| Compound | Space group | System | Functional | Remark | Mean atomic volume [A^3/atom] | experimental value |
|---|---|---|---|---|---|---|
| GdCuO₂ | P6₃/mmc, #194 | - | r2SCAN | - | 16.0 | - |
| SrGa₄O₇ | C2/c, #15 | [001] axis strained uniaxially by +1.6% | MACE-MPA-0+D3(BJ) (machine-learned potential) | - | 14.6 | unstrained SrGa4O7 (C2/c): volume = 14.11 Å³/atom (diffraction) |
| Ba₂SrO₃ | Immm, #71 | [010] axis strained uniaxially by +1.5% | rigid-ion Morse (force field) | - | 19.7 | - |
| In₄BAs₂PSb₂ | Cm, #8 | biaxial ε_∥ = -0.8%, (001) plane | HSE12s+SOC | - | 26.3 | - |
| A15 trimolybdenum silicide | - | - | PBEsol | - | 14.4 | volume = 14.58 Å³/atom (diffraction) |
| Y₃PdZn₂ | P4/mmm, #123 | - | r2SCAN | - | 22.2 | - |
| Sc₄AuIn₃ | P4/mmm, #123 | - | PET-MAD-S 1.6 (machine-learned potential) | - | 21.5 | - |
| Au₂In₂B | Immm, #71 | - | PBEsol | - | 18.7 | - |
| NbSi₂C₃ | P6₃mc, #186 | - | HSE06 | - | 11.5 | - |
| YPt₅ | F4̄3m, #216 | - | HSE06 | - | 17.3 | - |
| Au3Ag4 | Immm | +1.2% uniaxial strain along [010] | SOGGA | - | 16.5 | - |
| PdNiCuAl | I-4m2 | - | r2SCAN | - | 12.5 | - |
| ZnSiAs2 | Pna21 | - | r2SCAN | - | 21.5 | - |
| TiAsPO₆F₂ | P3m1, #156 | - | r2SCAN+D3(BJ) | - | 13.2 | - |
| ZrCuAl₂ | P4/mmm, #123 | - | optB88-vdW | - | 16.6 | - |
| Au₃Si | Cmmm, #65 | - | PBEsol | - | 16.7 | - |
| TiV₂Rh₉ | P3̄m1, #164 | - | PET-OMAD-S (machine-learned potential) | - | 13.4 | - |
| K₂CuAuO₄ | Amm2, #38 | - | HSE06 | - | 18.8 | - |
| RbMgCl3 | Pm-3m | +0.5% biaxial strain in the (110) plane | WC | - | 25.4 | unstrained RbMgCl3 (P63/mmc): volume = 25.54 Å³/atom (diffraction) |
| HfCoNiSi3 | R3m | -0.5% biaxial strain in the (0001) plane | LDA | - | 14.0 | - |
| Fe₆MnPdB₄ | Amm2, #38 | - | HISS | - | 10.2 | - |
| InGa₂AlP₄ | R3m, #160 | - | AM05 | - | 21.5 | - |
| wurtzite ZnS | P63mc | +1% biaxial strain in the (10-10) plane | PET-OMAD-S (machine-learned potential) | - | 19.5 | unstrained ZnS (P63mc): volume = 19.81 Å³/atom (diffraction) |
| In₂SnSe | I4̄2d, #122 | - | r2SCAN | - | 33.1 | - |
| Cd₂MgCaSe₄ | P2/m, #10 | - | PET-MAD-S 1.6+D3(BJ) (machine-learned potential) | - | 22.7 | - |
| LuCoIrGe₂ | I4̄m2, #119 | biaxial ε_∥ = +0.75%, (001) plane | rev-vdW-DF2 | - | 16.6 | - |
| Cr2CSn | P63/mmc | - | SevenNet-0 (machine-learned potential) | - | 12.7 | - |
| Mn₂Ge | P6₃/mmc, #194 | - | HSE06 | doubtful | 16.6 | - |
| LaScAu₂O₆ | P2/m, #10 | - | r2SCAN | - | 14.4 | - |
| ZrNbV₄ | F4̄3m, #216 | - | PET-OMat-S (machine-learned potential) | - | 15.9 | - |
| Nb2WB6 | R-3m | - | HSE06 | - | 9.0 | - |
| LuInOS | Cmme | - | PBEsol | - | 18.7 | - |